Compound  Symmetry  Case  Theory  Remark  Result  measured
Al₂Cu₂LaO₁₀Sr₃(101̄) surface  P2₁  -  r2SCAN  perhaps lowered by a distortion  E_surf 1.15 J m-2  -
Mg2Au  P6222  -  r2SCAN  -  cell volume per atom 18.5 Å^3/atom  Mg2Au (Pnma): volume = 18.99 Å³/atom (diffraction)
antiferroelectric lead zirconate  -  temperature: 300  Boltzmann equation in r²SCAN  -  mean relative phonon linewidth at room temperature (r2SCAN) 9.5 %  -
BePt₄S₅  I4̄m2  temperature: 300  HSE06  -  lattice thermal conductivity along the most conductive direction at room temperature from the Boltzmann transport equation with HSE06 72.58 W/m-K; direction-averaged LTC in the isotopically pure limit at room temperature (phonon BTE at the HSE06 level) 60.40 W/m-K; four-phonon scattering fraction for heat-carrying phonons at room temperature (BTE, HSE06) 7.0 %; Λ at κ_cum/κL = 0.5 (HSE06 phonon BTE, 300 K) 191.4 nm; κph(300 K) along a from HSE06 Boltzmann transport calculations 72.58 W/m-K; lattice contribution to the thermal conductivity along b at room temperature (Boltzmann transport, HSE06 hybrid functional) 72.58 W/m-K  -
Al₂O₆W  P4₂/mnm  -  r²SCAN+U, of the electrons alone, at long wavelengths  -  double refraction 0.112; index of refraction (n) 2.096  -
AsBe₃GaTe₃  P3m1  -  r²SCAN+rVV10  -  total magnetic moment per atom 0.00 Bohr magnetons per atom  -
C₂GeSi  Pmc2₁  -  an optimally tuned hybrid (PBE-based)  -  tuned fraction of short-range exact exchange 22.5 %; spread Ω of the Wannier function used in the optimal tuning 2.27 Å²  -
B₆CdHf₂Mg₂Pd  P3m1  -  r2SCAN  -  total magnetic moment per atom 0.00 Bohr magnetons per atom  -